[GGA-PBEsol] Ba2F2ClI (P4mm), +1% uniaxial deformation along [110] (remark: without LO-TO splitting): highest optical phonon frequency at Γ = 273 cm^-1
[PET-OMAD-S (machine-learned potential)] Zr3As (P6_3/mmc) (remark: without LO-TO splitting): highest optical phonon frequency at Γ = 236 cm^-1
[GGA-PBE] GaAlO3 (R3c), -3% uniaxial deformation along [0001] (remark: without LO-TO splitting): highest optical phonon frequency at Γ = 703 cm^-1
[MACE-MPA-0 (machine-learned potential)] SiO2 (P6_222), +1.5% isotropic strain within the (10-10) plane (remark: without LO-TO splitting): highest optical phonon frequency at Γ = 1152 cm^-1 [experiment: unstrained SiO2 (P42/mnm): highest zone-centre phonon = 966.2 cm⁻¹ (Raman)]
[rev-vdW-DF2] SnGeSTe (R3m) (remark: without LO-TO splitting): highest optical phonon frequency at Γ = 196 cm^-1
[PET-MAD-S 1.6 (machine-learned potential)] wurtzite AlN (P63mc), +1% uniaxial strain along [11-20] (remark: without LO-TO splitting): highest optical phonon frequency at Γ = 731 cm^-1 [experiment: AlN (F-43m): highest zone-centre phonon = 646 cm⁻¹ (film, infrared spectroscopic ellipsometry)]
[PET-OMat-S (machine-learned potential)] wurtzite BP (remark: without LO-TO splitting): highest optical phonon frequency at Γ = 799 cm^-1 [experiment: BP (zinc blende, F-43m): highest zone-centre phonon = 794 cm⁻¹ (300 K, Raman scattering)]
[GGA-PBEsol] B2 CoAl, cell parameters taken from CoGa (remark: without LO-TO splitting): highest optical phonon frequency at Γ = 330 cm^-1